Calculated properties

barium strontium tin oxide (BaSr₂SnO) [P4/mmm]; SevenNet-0 (machine-learned potential); E_f -1.50 eV/atom
thallium indium sulfide (TlInS) [P3m1]; HSE06 hybrid DFT (remark: doubtful); average DOS within approximately ±0.4 eV of the Fermi level 0.131 states/eV per atom
HfSnS4 [I-4]; GGA-PBEsol; static dielectric constant 9.4
gallium aluminum nitride (GaAl₂N₃) [P4/nmm]; HSE06 hybrid DFT; calculated band gap 3.77 eV [experimental value: GaAl2N3 (alloy, P63mc): band gap = 4.87 eV (film, optical transmittance and reflectance)]
CuAuMnGeSe₄ [I4̄]; HSE06 hybrid DFT (remark: doubtful); calculated band gap 0.56 eV
Fe₂As₂O₇ [C2/m]; GGA-PBEsol (remark: doubtful); ⟨dNN⟩ 1.796 angstrom; cell parameter along the b axis 8.455 angstrom
PbB₂ZrS₅O [P1]; r2SCAN meta-GGA; mass density 4.028 g/cm3; ⟨dNN⟩ 1.846 angstrom; a 5.853 angstrom; cell parameter along the b axis 5.907 angstrom; c 7.339 angstrom; mean nearest-neighbour (NN) separation for oxygen 1.342 angstrom
Au₄AgSn₃ intermetallic [Pmm2]; HSE06 hybrid DFT; mean atomic volume 22.2 A^3/atom